{"formula": "β-BiI", "sg": "C2/m", "case": "+1% uniaxial strain along [100]", "xc": "DFT (LDA)", "energy relative to the unstrained structure [meV per atom]": 0.182, "axial stress under uniaxial loading (tensile positive) [GPa]": 0.146}
{"formula": "Bi3Te2O", "sg": "P-3m1", "xc": "PBE+D3(BJ)", "bulk modulus B [GPa]": 52}
{"formula": "Tl₃SbO₃", "sg": "R3m", "xc": "DFT-PBEsol", "hole eff. mass (directional harmonic avg.) [m_e]": 0.838, "elastic tensor component C11 [GPa]": 27.55, "elastic tensor component C12 [GPa]": 24.09, "elastic tensor component C13 [GPa]": 13.53, "elastic tensor component C33 [GPa]": 50.56}
{"formula": "AgZrTeSe", "sg": "R3m", "case": "at 8 gigapascals", "xc": "LAK", "density of electronic states g(E) within roughly 0.2 eV on either side of the Fermi level [states/eV per atom]": 0.520, "mean magnitude of the group velocity on the Fermi surface [10⁵ m/s]": 4.537}
{"formula": "Co₂MoTi₃", "sg": "Fmm2", "xc": "EAM (force field)", "remark": "doubtful: it relaxed to a cell whose proportions differ from the given one's by over 8%", "volume per atom [Å^3/atom]": 15}
{"formula": "SnHfSr₂O₆", "sg": "C2/m", "case": "(001) in-plane biaxial strain of +2%", "xc": "DFT-PBE", "unit cell dimension a [Å]": 10.22, "b-axis length [Å]": 5.918, "unit-cell parameter c [Å]": 5.803, "ρ_calc [g/cm3]": 6.679, "average nearest-neighbour interatomic distance [Å]": 2.184, "shortest Hf–X distance (X in the first shell) [Å]": 2.093}
{"formula": "SnSi11", "sg": "C222", "case": "+1.6% biaxial strain in the (001) plane, other dimensions held", "xc": "DFT-r2SCAN", "average nearest-neighbour interatomic distance [Å]": 2.517, "shortest Sn–X distance (X in the first shell) [Å]": 2.760, "longest Sn bond length in the first coordination shell [Å]": 2.847}
{"formula": "GaAs", "xc": "DFT (LDA)", "remark": "without LO-TO splitting", "ω_max(Γ) [cm-1]": 272, "observed": "highest zone-centre phonon = 269 cm⁻¹ (far-infrared ellipsometry)"}
{"formula": "NbRb₃O₈", "sg": "I4̄2m", "xc": "HSE06@PBE", "calculated minimum vertical band gap [eV]": 5.244}
{"formula": "VOBrI", "case": "2D form, same cell size and shape as NbOBrI", "xc": "DFT-HSE06", "ionisation energy [eV]": 6.5}
{"formula": "Hf₂Lu₂O₇ pyrochlore", "xc": "r²SCAN+rVV10", "volume per atom [Å^3/atom]": 13}
{"formula": "P₂WO₈", "sg": "Pnnm", "xc": "DFT-PBE", "unit cell dimension a [Å]": 7.239, "b-axis length [Å]": 8.151, "unit-cell parameter c [Å]": 5.215, "ρ_calc [g/cm3]": 4.035, "average nearest-neighbour interatomic distance [Å]": 1.572}